Simulation summary

MACE-MPA-0+D3(BJ) (machine-learned potential) predicts that TaNb3Sb4 (#25) has a volume per atom of 20.8 Å³ per atom.

PET-OMat-S (machine-learned potential) predicts that Nb3Al5 (#47) has a volume per atom of 16.5 Å³ per atom.

DFT-PBEsol predicts that Hf2Zr3CN4 (#166) (biaxial ε_∥ = -0.5%, (0001) plane) has a volume per atom of 11.7 Å³ per atom.

PET-OMat-S (machine-learned potential) gives Ni3Sn2Bi2 (#12) (biaxial ε_∥ = +1.5%, (001) plane) a volume per atom of 20.0 Å³ per atom.

MACE-MPA-0 (machine-learned potential) gives ZrTiSi2 (Pmn21) (-1.6% biaxial strain in the (001) plane) a volume per atom of 15.8 Å³ per atom.

DFT-PBEsol gives Ag3CuNi2Sn2 (Pm) a volume per atom of 15.5 Å³ per atom.

DFT-PBEsol predicts that IrCo2Ga3 (#123) (pressure: 6 GPa) has a volume per atom of 11.9 Å³ per atom.

DFT-PBE predicts that SiMo4Ge7 (#6) has a volume per atom of 15.9 Å³ per atom.

DFT-PBEsol gives PrCrO3 (Pm-3m) a volume per atom of 10.9 Å³ per atom. Experimentally, it has a volume of 11.77 Å³/atom (diffraction).

r2SCAN+D3(BJ) predicts that CdSn3O4 (#25) (pressure: 3 GPa) has a volume per atom of 15.8 Å³ per atom.

PET-OMat-S (machine-learned potential) gives wüstite (iron(II) oxide) a volume per atom of 10.6 Å³ per atom. In the lab, it shows a volume of 10.12 Å³/atom (298 K, diffraction).

DFT-r2SCAN gives TiPtSi (Pnma) a volume per atom of 14.7 Å³ per atom.

DFT-PBEsol predicts that CoAl7 (#47) (biaxial ε_∥ = +1%, (001) plane) has a volume per atom of 14.9 Å³ per atom.

DFT-PBEsol gives SnSi3 (#160) (uniaxial [11-20] strain of +1%) a volume per atom of 23.4 Å³ per atom.

DFT-PBE predicts that glaserite-type K3NaCr2O8 (uniaxial [0001] strain of -1%) has a volume per atom of 16.6 Å³ per atom. Experiment gives unstrained K3NaCr2O8 (P-3m1) a volume of 15.96 Å³/atom (diffraction).

PET-OMat-S (machine-learned potential) gives Nb4AlN5 (#12) (biaxial ε_∥ = -1%, (100) plane) a volume per atom of 10.4 Å³ per atom.

EAM (force field) gives hexagonal close-packed aluminum (biaxial ε_∥ = +0.5%, (0001) plane) a volume per atom of 17.2 Å³ per atom. Measurements on unstrained Al (Fm-3m) find a volume of 16.60 Å³/atom (diffraction).

GFN1-xTB (tight binding) gives spinel silicon nitride (pressure: 15 GPa) a volume per atom of 8.5 Å³ per atom. Experimentally, Si3N4 (P63/m) at ambient pressure has a volume of 10.39 Å³/atom (200 K, diffraction).

vdW-DF-cx gives MgPbO2 (#129) a volume per atom of 18.1 Å³ per atom.

DFT-PBEsol predicts that GePb3C3Sn (#6) (biaxial ε_∥ = -2%, (100) plane) has a volume per atom of 20.2 Å³ per atom.

DFT-r2SCAN gives Ti (P6/mmm) a volume per atom of 17.0 Å³ per atom. In the lab, Ti (P63/mmc) shows a volume of 17.66 Å³/atom (diffraction).

PET-OMAD-S (machine-learned potential) gives Ni3Au2Cd3 (#47) (biaxial ε_∥ = -0.8%, (001) plane) a volume per atom of 15.0 Å³ per atom.

GFN1-xTB (tight binding) predicts that WMoS4 (#187) (pressure: 2 GPa) has a volume per atom of 16.8 Å³ per atom.

MACE-MPA-0 (machine-learned potential) predicts that La2TiBiO6 (#123) has a volume per atom of 15.0 Å³ per atom.

DFT-PBEsol gives Cd3SeTe2 (#119) a volume per atom of 32.1 Å³ per atom.

PET-MAD-S 1.6+D3(BJ) (machine-learned potential) gives W2SSe3 (#156) (biaxial ε_∥ = -0.75%, (0001) plane) a volume per atom of 19.8 Å³ per atom.

DFT-r2SCAN predicts that LiAlMn4Se8 (#216) (remark: not the ground state) has a volume per atom of 21.6 Å³ per atom.

DFT-r2SCAN gives InGaP2 (P3m1) a volume per atom of 22.9 Å³ per atom.

rev-vdW-DF2 gives BP (P63/mmc) a volume per atom of 15.9 Å³ per atom. Experimentally, BP (F-43m) has a volume of 11.77 Å³/atom (diffraction).

DFT-PBEsol predicts that Co5PdGe2Si (Amm2) (at 3 GPa) has a volume per atom of 11.7 Å³ per atom.

AM05 gives W2MoO9 (#164) a volume per atom of 13.8 Å³ per atom.

GFN1-xTB (tight binding) predicts that SnPt3SSe7 (#156) (biaxial ε_∥ = +0.8%, (0001) plane) has a volume per atom of 18.7 Å³ per atom.